Compound, Symmetry, Case, Method, Remark, Result, lab value
Y2Hf2Ni3, R-3m, -, DFT-LDA, -, density of states within about 0.2 eV of the Fermi level 0.852 states/eV per atom, -
In2GaBN4, I-42m, -, r2SCAN+SOC, -, volume 12 Å³ per atom, -
MnRh3O8, R-3m, -, DFT-LDA, -, density of states within about 0.4 eV of the Fermi level 0.734 states/eV per atom; spin polarisation near the Fermi level 8.34 %; largest spin moment on one atom 2.349 μB, -
CdAl2B6, P6/mmm, -, GGA-PBEsol, -, volume 9 Å³ per atom, -
Ta5W4Ni, P4/mmm, -, r2SCAN meta-GGA, -, density 17.26 g/cm³; mean distance to the nearest neighbour 2.760 Å; lattice constant a 3.221 Å; lattice constant c 15.75 Å; mean distance from the Ni site to its 8 nearest neighbours 2.710 Å, -
BaGe3O4, P-62c, with the lattice vectors of BaSn3O4, WC, -, hole mass (harmonic mean over directions) 0.998 m_e, -
SiSn, P63mc, +3% biaxial (0001) strain at constant perpendicular cell length, B3PW91, -, calculated band gap 0.8 eV, -
Pb3S2Te, P-3m1, P3m1 order with 17% unlike pairs, TPSS, doubtful: it includes the strain energy of another functional's geometry, energy relative to the P-3m1 order with 33% unlike pairs 0.982 meV/atom, -
C4N5Se3, P-1, -, HSE03, -, calculated band gap 0.0 eV, -
C2H5N3O3, Cc, under 1 GPa pressure, rVV10, -, mean electron mass 2.24 electron masses, -
WGeO4, Pnna, +1% (001) biaxial strain, r2SCAN meta-GGA, -, volume 13 Å³ per atom, -
C10H8BrN3O2, P21/m, +2% (001) biaxial strain, HSE06+D3(BJ), doubtful: the result may have an error that comes from the set-up or the analysis, hole mass (harmonic mean over directions) 4.493 m_e, -
FeCo4Pt6Cu, Pmm2, -, r2SCAN meta-GGA, doubtful: it includes the strain energy of another functional's geometry, energy of formation -0.2 eV per atom, -
Co3CuIn2, P3m1, -, HSE06 hybrid DFT, -, net moment 1.0 μB per atom, -
Mn2Pd4SiGe, Amm2, "collinear AFM, moments changing sign from one (010) plane to the next", GGA-PBEsol, -, density of states within about 0.4 eV of the Fermi level 0.445 states/eV per atom; largest spin moment on one atom 3.784 μB; energy relative to the ferromagnetic start 5.33 meV per Mn atom, -
chalcopyrite CdGeP2, I-42d, -, GGA-PBEsol, -, elastic constant C33 101.1 GPa; elastic constant C44 49.71 GPa; Poisson's ratio (Hill average) 0.286; longitudinal speed of sound in a polycrystal 5.188 km/s; transverse speed of sound in a polycrystal 2.840 km/s; elastic Debye temperature 335.6 K, Debye temperature 340 K
C14H16Cu2N8S4, P-1, under 1 GPa pressure, r2SCAN+rVV10, -, net moment 0.0 μB per atom, -
Nb4Mo8IrRh3, Cm, +3% biaxial strain in the (001) plane, GGA-PBEsol, -, "density of states within about 0.4 eV of the Fermi level 1.119 states/eV per atom; energy relative to the unstrained cell 42.68 meV/atom; mean in-plane stress, positive in tension 13.79 GPa", -
La3Au3Bi4, I-43d, -, HSE06 hybrid DFT, -, calculated smallest direct gap 0.782 eV, -
LaZr2Ir2, I4/mmm, -, PET-OMat-S (machine-learned potential), -, volume 23 Å³ per atom, -
AsOF, P21, started as P1, RPA@r2SCAN, doubtful: it includes the strain energy of another functional's geometry, energy relative to the P21 structure 0.21 meV/atom, -
CaLaLiIn, P4/nmm, -, GGA-PBEsol, -, volume 28 Å³ per atom, -
In2GaN3, Immm, -, GGA-PBEsol, without LO-TO splitting, top optical phonon 539 cm⁻¹, -
K2CaPbBr6, Fm-3m, -, MGGAC, -, mean electron mass 0.51 electron masses, -
CsKRhF6, P3m1, shear strain of +3% between the [0001] and [1-100] directions, GGA-PBEsol, -, calculated band gap 0.0 eV, -
VTl2F4, I4/mmm, -2% biaxial strain in the (110) plane, r2SCAN meta-GGA, -, volume 17 Å³ per atom, -
Ba2BiSbO6, R-3, -, DFT-LDA, -, calculated band gap 1.8 eV, -
Au3Sb, Pm-3m, -, PET-OMat-S (machine-learned potential), -, energy of formation 0.0 eV per atom, -
Ga2Al4P3Sb3, P-4m2, -, HSE06 hybrid DFT, -, calculated smallest direct gap 1.127 eV, -
Au8Zn3, C2/m, -, GGA-PBEsol, -, energy of formation -0.1 eV per atom, -
C18H12N4, P-1, -, rVV10, -, energy of formation 0.0 eV per atom, -
InGa6P3Sb4, R3m, -, PET-OMat-S (machine-learned potential), -, lowest optical phonon at the zone centre (negative if imaginary) 26.06 cm⁻¹, -